Calculated properties

Compound	Symmetry	Theory	Average volume per atom [Å³/atom]	experiment
bcc Pt	-	BEEF-vdW	16.1	Pt (Fm-3m): volume 15.09 Å³/atom (diffraction)
InMg2N	R-3m	LDA	16.4	-